First-principles data

compound; space group; case; method; remark; result; measured
CsI3; I4/mmm; -; DFT-LDA; -; calculated bandgap 0.00 eV; CsI3 (Pnma): band gap 1.79 eV (single crystal)
Co3Sn2S2; R-3m; -1% biaxial strain in the (0001) plane; DFT (PBE); -; "lattice parameter along the a axis 5.334 Å; unit cell dimension c 13.24 Å; mass density 7.300 g cm⁻³; mean nearest-neighbour (NN) spacing 2.312 Å; d_min(Sn–first shell) 2.667 Å; largest Sn–ligand distance in the first coordination shell 2.893 Å"; "unstrained Co3Sn2S2 (rhombohedral, R-3m): density 7.23 g/cm³ (calculated from lattice parameters); unstrained Co3Sn2S2 (R-3m): a = 5.364, c = 13.166 Å (298 K, neutron powder diffraction)"
TaNb2CN2; Imm2; -1% biaxial strain in the (010) plane; DFT (PBE); -; "near-Fermi-level density of states (DOS, window half-width ≈ 0.2 eV) 0.352 states/eV per atom; ΔE vs. the undeformed cell 4.364 meV per atom; mean biaxial stress (tension positive) -6.308 GPa"; -
Al4P2AsSb; Pmm2; +0.5% uniaxial strain along [100]; DFT (PBE); doubtful; "direction-averaged optical dielectric constant 9.629; directionally averaged long-wavelength refractive index 3.103"; -